DFT results

V3PtN (Pmmm) by DFT (PBEsol) => formation energy from the elements -0.8 eV per atom
Ba2Pd2Si3Ge3 (C2) by DFT (PBEsol) => volume 20 Å^3/atom
silver tetrathiophosphate (Ag3PS4) (No. 31), (100) in-plane biaxial strain of +1%, no out-of-plane cell relaxation by evGW0@r2SCAN => calculated direct band gap 2.125 eV; vs measured: unstrained Ag3PS4 (Pmn21): optical gap 2.43 eV (at room temperature, by diffuse reflectance)
MoCdSr2O6 (No. 87) by r2SCAN meta-GGA => formation energy from the elements -2.5 eV per atom
PdRhLa2 (No. 123) by PET-OMat-S (machine-learned potential) => GH 11.96 GPa, Hill Young's modulus EH 34.04 GPa, elastic constant C11 109.1 GPa, elastic constant C12 57.13 GPa, elastic constant C13 55.60 GPa, elastic constant C33 108.9 GPa
cadmium orthogermanate (Cd2GeO4) (No. 12) by rSCAN => me* 0.19 m0; vs measured: Cd2GeO4 (amorphous): electron mass 0.33 m_e
Cd2BeS2Te (I-4m2) by SevenNet-l3i5 (machine-learned potential) => formation energy from the elements -0.6 eV per atom
Zr2ScAl9 (P-3m1) by DFT-LDA => formation energy from the elements -0.5 eV per atom
Cu4PtTi (No. 216) by r2SCAN+rVV10 => formation energy from the elements -0.3 eV per atom
pyrochlore Lu2V2O7 (Fd-3m), at 3 GPa by MACE-MPA-0 (machine-learned potential) (remark: without LO-TO splitting) => top zone-centre optical mode 660 cm⁻¹
MoTiS3Se (No. 156) by r2SCAN meta-GGA => density of states N(E) averaged over approximately EF ± 0.2 eV 0.350 states/eV per atom
CoTeI (No. 59), under an applied pressure of 3 GPa by r2SCAN meta-GGA => calculated VBM–CBM gap 0.0 eV